Simulation summary

PET-OMAD-S (machine-learned potential) predicts that cubic Bi4PbCd3Cu4 (P-43m, No. 215) has an atomic volume of 22.8 Å³ per atom.

rVV10 gives triclinic C6H3F5O3Se (P-1, No. 2) an atomic volume of 11.3 Å³ per atom.

MACE-MPA-0 (machine-learned potential) predicts that hexagonal In2NiIrMg4 (P-6m2, No. 187) has an atomic volume of 19.4 Å³ per atom.

PBEsol gives tetragonal Nb5BaO8 (P4/m, No. 83) ((001) plane strained biaxially by +1.5%) an atomic volume of 13.0 Å³ per atom.

PBEsol+D3 predicts that rhombohedral Al2NP (R3m, No. 160) ((10-10) plane strained biaxially by +1.6%) has an atomic volume of 15.2 Å³ per atom.

HSE06 predicts that rhombohedral Sn2ScLiO6 (R3, No. 146) has an atomic volume of 11.5 Å³ per atom.

PBEsol gives tetragonal AuNa2K3O2Te (P-4m2, No. 115) ((001) plane strained biaxially by +1%) an atomic volume of 26.9 Å³ per atom.

LDA gives orthorhombic HfO3 (Cmcm, No. 63) ((010) plane strained biaxially by +1%) an atomic volume of 11.4 Å³ per atom.

rev-vdW-DF2 predicts that trigonal Ga7InTe3Se5 (P3m1, No. 156) has an atomic volume of 27.6 Å³ per atom.

PBEsol gives trigonal Au2ScYSi2 (P3m1, No. 156) (12 GPa) an atomic volume of 16.9 Å³ per atom.

r²SCAN+D3(BJ) predicts that trigonal Mo2S2SeTe (P3m1, No. 156) ((0001) plane strained biaxially by -3%) has an atomic volume of 19.2 Å³ per atom.

SevenNet-0 (machine-learned potential) gives cubic PtSrF6 (Fm-3m, No. 225) ((001) plane strained biaxially by +1.5%) an atomic volume of 21.5 Å³ per atom.

r2SCAN predicts that Hf2Co (I4/mcm) has an atomic volume of 17.8 Å³ per atom.

rev-vdW-DF2 gives trigonal VTiZr2S8 (P-3m1, No. 164) (4 GPa) an atomic volume of 18.5 Å³ per atom.

PET-OMAD-S (machine-learned potential) gives hexagonal MoMgN2 (P-6m2, No. 187) an atomic volume of 9.9 Å³ per atom. As measured, MoMgN2 (P63/mmc) has a volume of 9.68 Å³/atom (298 K, diffraction).

PET-OMat-S (machine-learned potential) gives cubic Ag4TeO4S (P2_13, No. 198) (5 GPa) an atomic volume of 15.8 Å³ per atom.

PET-MAD-S 1.6+D3(BJ) (machine-learned potential) predicts that C6At6 (P21/c) has an atomic volume of 26.5 Å³ per atom.

PET-OMAD-S (machine-learned potential) predicts that alpha-CV2 has an atomic volume of 10.6 Å³ per atom. In experiments on CV2 (Pbcn), the volume is 10.99 Å³/atom (diffraction).

MACE-MPA-0 (machine-learned potential) predicts that cubic SnCu4Mg (F-43m, No. 216) ([001] axis strained uniaxially by -2.25%) has an atomic volume of 14.8 Å³ per atom.

MS0 gives ScAgIn2 (Fm-3m) an atomic volume of 20.9 Å³ per atom.

PBEsol gives triclinic CoZnMg2F8 (P-1, No. 2) an atomic volume of 11.2 Å³ per atom.

r2SCAN predicts that hexagonal MnSiN2 (P6_3/mmc, No. 194) (remark: not the ground state) has an atomic volume of 10.1 Å³ per atom. Experiment gives MnSiN2 (Pna21) a volume of 10.83 Å³/atom (diffraction).

PBEsol gives monoclinic Ti2Zr2Si3GeTe4 (C2, No. 5) an atomic volume of 19.8 Å³ per atom.

HSE06 gives tetragonal ZnCoNb2 (P4/mmm, No. 123) an atomic volume of 14.9 Å³ per atom.